DFT results

Experimentally, unstrained ZrRu (Pm-3m) has a volume of 17.21 Å³/atom (diffraction). Within DFT (r2SCAN), B2 ZrRu (+1.5% (001) biaxial strain) is found to have a volume of 17.7 Å³/atom.
sodium silver bromide (NaAgBr2) (P4/mmm) was studied in PET-OMAD-S (machine-learned potential), where its volume equals 24.0 Å³/atom.